PBEsol+SOC gives MnPbSr (P4/nmm, no. 129) (remark: not the ground state) a net magnetization of 1.4 μB/atom. rVV10 predicts that FeNi₃ (P4/mmm, no. 123) (remark: not the ground state) has a net magnetization of 0.1 μB/atom. Experimentally, FeNi3 (Cu3Au type, Pm-3m) has a saturation moment per atom of 1.2 μB (0 K, ordered state). r²SCAN gives Co₆Cu₂IrRu₆ (Cm, no. 8) (ε = +1.6% along [001], all other strain components zero) (remark: not the ground state; doubtful: two programs disagree under PBEsol) a net magnetization of 1.2 μB/atom. LDA (VWN) gives TiNb2Pb (P42/mmc) a net magnetization of 0.0 μB/atom. GGA-PBEsol gives SmTi2AlN (P4/mmm) (at 3 GPa) a net magnetization of 1.2 μB/atom. r²SCAN gives CuO₈S₂Zn (C2/m, no. 12) ((001) plane strained biaxially by +2.25%) a net magnetization of 0.1 μB/atom. mBEEF predicts that Al₂Co₃Si (P4/mmm, no. 123) (spin-polarized, FM) has a net magnetization of 0.2 μB/atom. mTASK gives C₈H₂₀AsLiO₄ (C2/c, no. 15) a net magnetization of 0.1 μB/atom. rev-vdW-DF2 predicts that S₂Se₄Ti₂V (P3m1, no. 156) has a net magnetization of 0.1 μB/atom. GGA-PBEsol predicts that Ag₂BaCu₂EuGe₄ (C222, no. 21) ([001] axis strained uniaxially by +2%) has a net magnetization of 0.7 μB/atom. HSE03 predicts that Fe2AuPdNi4 (P4/mmm) has a net magnetization of 1.3 μB/atom. GGA-PBEsol predicts that MnB (Cmcm) (-0.8% biaxial strain in the (010) plane) has a net magnetization of 0.8 μB/atom. Experimentally, unstrained MnB (Cmcm) has a saturation moment per atom of 0.77 μB (10 K, vibrating-sample magnetometry). GGA-PBEsol predicts that GdAgOTe (P4/nmm) has a net magnetization of 1.8 μB/atom. GGA-PBEsol predicts that Fe₅NiPt₄ (P4/mmm, no. 123) has a net magnetization of 1.6 μB/atom. GAM gives Fe₈Sn (I4/mmm, no. 139) a net magnetization of 2.3 μB/atom. r²SCAN predicts that MnNiO₈S₂ (P3̄m1, no. 164) has a net magnetization of 0.6 μB/atom. DFT-LDA predicts that VF₄ (vanadium tetrafluoride) (P2₁/c, no. 14) (spin-polarized, FM) has a net magnetization of 0.2 μB/atom. r²SCAN gives CoHg₄Y₅ (P4/mmm, no. 123) (at 2 GPa) (remark: doubtful) a net magnetization of 0.1 μB/atom. r²SCAN predicts that AlMn₂Pd₃ (P4mm, no. 99) (antiferromagnetic order between adjacent (001) planes) has a net magnetization of 0.0 μB/atom. DFT-LDA predicts that Se₆TlU₂ (Immm, no. 71) (remark: doubtful: the k-mesh, or the interpolation on it, may be too coarse) has a net magnetization of 0.4 μB/atom. r2SCAN+D3(BJ) predicts that S₄Te₂VW₂ (P3m1, no. 156) has a net magnetization of 0.1 μB/atom. GGA-PBEsol gives wolframite nickel(II) tungstate (spiral order, spins rotating in 90° steps) a net magnetization of 0.0 μB/atom. LDA+SOC gives Ni₂GeO₄ (nickel germanate) (Fd3̄m, no. 227) ([110] axis strained uniaxially by -1.5%) a net magnetization of 0.6 μB/atom. GGA-PBEsol predicts that CrMoNi₁₂Pt₂ (Cmmm, no. 65) ([001], [010] shear strain component = +1.5%) has a net magnetization of 0.1 μB/atom. r²SCAN gives AlCo₆Sn₅ (Cmmm, no. 65) ((010) plane strained biaxially by +1.2%) a net magnetization of 0.4 μB/atom. GGA-PBEsol gives FeNbRh₂ (P4/mmm, no. 123) a net magnetization of 0.8 μB/atom. GGA-PBEsol predicts that CoFeZr (Imma, no. 74) (remark: doubtful: it relaxed to a cell whose proportions differ from the given one's by over 8%) has a net magnetization of 0.6 μB/atom. AM05 gives CoPd₃ (Pmmn, no. 59) (AFM ↑↓↑↓) a net magnetization of 0.0 μB/atom. In the lab, CoPd3 (phase not stated) shows a saturation moment per atom of 0.85 μB (extrapolated to 0 K and infinite field, magnetic induction). DFT-LDA gives CoInPt₆ (P4/mmm, no. 123) (remark: not the ground state) a net magnetization of 0.4 μB/atom. GGA-PBEsol gives CuFeIr₆ (P4/mmm, no. 123) ([110] axis strained uniaxially by -3.6%) a net magnetization of 0.3 μB/atom. mBEEF gives Mo2IrCo5 (Amm2) a net magnetization of 0.5 μB/atom. SCAN+rVV10 gives O₈VW₃ (Immm, no. 71) a net magnetization of 0.1 μB/atom.